Compound & Space group & System & Functional & Remark & Result & experiment \\
\hline
Mg2Pb5S7 & C2/m & neutral S-on-Pb antisite (site 2 of 3), 42-atom cell & r2SCANh & - & computed widest gap near the Fermi level 0.836 eV; computed gap between filled and empty levels 0.111 eV & - \\
MgAg2TiS4 & I-4 & - & PBEsol & - & elastic Debye temperature 210.5 K & - \\
(100)-oriented CrAsTe surface & Pca21 & 6.3 Å film & HSE06 & - & electron affinity 4.7 eV & - \\
In2GaAl5N8 & Cm & Sc substituting for In (site 1 of 2), 1 in 4 & evGW0@PBEsol & - & computed widest gap near the Fermi level 3.590 eV; computed gap between filled and empty levels 3.590 eV & - \\
Mn2AlSi & P4/mmm & (110) surface, 4.1 Å film & HISS & - & computed band gap 0.0 eV & - \\
(001)-oriented cerium gallate surface & Pnma & 8.1 Å film & PBEsol & - & surface energy 1.1 J/m² & - \\
FeCo2PdNi4 & P-4m2 & point defect Va_Pd⁰, 32-atom cell, from the pure elements & PET-OMat-S (machine-learned potential) & - & defect formation energy 1.8 eV & - \\
CuGaBr4 & I-4 & point defect Te_Br, 1 in 20 & HSE03 & doubtful: the result may have an error that comes from the set-up or the analysis & largest spin moment on one atom 0.370 μB & - \\
Ru4Co7Ni & P3m1 & - & PBEsol & - & lattice constant a 2.578 Å; lattice constant c 23.97 Å & - \\
YCu4AlGa & I-4m2 & - & mBEEF & - & reflectance at 589 nm 55.48 %; refractive index at 193 nm 1.039; extinction coefficient at 193 nm 1.976 & - \\
half-Heusler ZrIrAs & F-43m & point defect As_Zr⁰, 48-atom cell, from the pure elements & PET-OMAD-S (machine-learned potential) & - & defect formation energy 1.9 eV & - \\
beta-lithium aluminium hydride & - & - & PET-OMAD-S (machine-learned potential) & - & volume 8 Å³ per atom & LiAlH4 (P21/c): volume = 11.47 Å³/atom (diffraction) \\
Cs2CdGeSO3 & P1 & - & LDA & doubtful: it includes the strain energy of another functional's geometry & energy of mixing from Cs2CdGeO4 and Cs2CdGeS4 in the I-4 structure 10.37 meV/atom & - \\
(101)-oriented Pd5Ni surface & P4/mmm & 10.6 Å film & WC & doubtful: it includes the strain energy of another functional's geometry & surface energy 2.1 J/m² & - \\
(110)-oriented BaPdS2 surface & Cmcm & 11.3 Å film & HSEsol & - & ionization potential 4.2 eV & - \\
PtFeO2 & - & (11-20) film, about 8 Å thick (on the ordered crystal's own axes), with Cr for the outermost Fe & r2SCAN & - & density of states within about 0.2 eV of the Fermi level 0.277 states/eV per atom; spin polarisation near the Fermi level 27.52 %; largest spin moment on one atom 3.949 μB & - \\
(010)-oriented Sr3Cu2O5 surface & Immm & 3.9 Å film & GAM & doubtful: it includes the strain energy of another functional's geometry & surface energy 0.8 J/m² & - \\
Ba3ScTi2O9 & P-3m1 & point defect Va_Ba⁰ (site 1 of 2), 30-atom cell, from the pure elements & r2SCAN+D3(BJ)-ATM & doubtful & defect formation energy 9.8 eV & - \\
L12 Pt3Sn & Pm-3m & point defect Cr_Sn, 1 in 8 & HSE06 & - & density of states within about 0.4 eV of the Fermi level 0.394 states/eV per atom; spin polarisation near the Fermi level 26.74 %; net spin moment of the cell 3.023 μB; largest spin moment on one atom 3.620 μB & - \\
MgCu2O3 & Pmmn & - & r2SCAN+rVV10 & - & density of states within about 0.4 eV of the Fermi level 0.338 states/eV per atom & - \\
thallium tetrafluoroaluminate & C2/c & point defect Va_F⁰ (2-fold site), 24-atom cell, from the pure elements & LDA & doubtful: it includes the strain energy of another functional's geometry & defect formation energy 7.0 eV & - \\
Y4AsSe3 & Pm-3m & - & r2SCAN+SOC & - & density of states within about 0.4 eV of the Fermi level 0.439 states/eV per atom & - \\
(010)-oriented MgInBr3 surface & Pnma & 7.8 Å film & r2SCAN+rVV10 & doubtful: it includes the strain energy of another functional's geometry & surface energy 0.3 J/m² & - \\
(100)-oriented Sc2Co2Zn surface & Immm & 9.8 Å film & vdW-DF2 & - & work function 3.5 eV & - \\
Fe2Co & P-6m2 & point defect Ni_Co, 25% Ni & PBEsol & - & spin polarisation near the Fermi level 8.10 %; largest spin moment on one atom 1.948 μB & - \\
(001)-oriented Ti2Pt3 surface & Cmcm & 6.9 Å film & r2SCAN & - & mean distance to the nearest neighbour 2.581 Å; distance between the film's outermost nuclei 4.578 Å; shortest distance between two atoms 2.553 Å & - \\
Mg3Y3Pt2Al & P-62m & (10-10) surface, 19.3 Å film & r2SCAN & - & surface energy 1.3 J/m² & - \\
(110)-oriented TaPt surface & Pmma & 9.5 Å film & EAM (force field) & doubtful: the cells may differ in a second way, such as a distortion that only some of them made, so their differences needn't come from the stated change & surface energy 1.8 J/m² & - \\
Mn2AlGaGe2 & Imma & - & PBEsol & - & bulk modulus 137 GPa & - \\
Sn3Si5Ge8 & P3m1 & B substituting for Si (site 1 of 5), 1 in 15 & PBEsol & - & substitution energy 1.1 eV & - \\
Zr2TiMnS6 & R3 & point defect Cd_Mn, 1 in 4 & PBEsol & - & lattice constant a 6.189 Å; lattice constant c 17.45 Å; mean distance from the doped site to its 6 nearest neighbours 2.638 Å; change in volume per atom 1.801 % & - \\
Ba4PdP2 & I-42d & - & r2SCAN & - & lattice constant a 9.793 Å; lattice constant c 9.806 Å & - \\